DFT results

Ga_Be (site 5 of 10) in monoclinic Be24HfMn (C2/m, #12) (substitution level 1/24) was studied in GGA-PBE, where its substitution energy E_sub equals 0.54 eV.

Neutral Nb_Ta in monoclinic TaNbO5 (C2/m, #12) (28 atoms/cell) was studied in PBE0@PBE, where its calculated widest band gap in the vicinity of the Fermi level equals 4.262 eV and its calculated energy separation between the highest filled and lowest empty states equals 4.262 eV.

Within GGA-PBE, a (111)-oriented surface of cubic elemental iron (Fm-3m, #225) (5.9 Å slab) (remark: doubtful) is found to have a work function Φ of 5.17 eV. When Fe (Im-3m) is measured, the work function is 4.81 eV ((111) face).

cubic copper(II) aluminate (Fd-3m, #227) was studied in MACE-MPA-0 (machine-learned potential), where its mean atomic volume equals 9.7 Å^3/atom. Experimentally, CuAl2O4 (Fd-3m) has a volume of 9.40 Å³/atom (diffraction).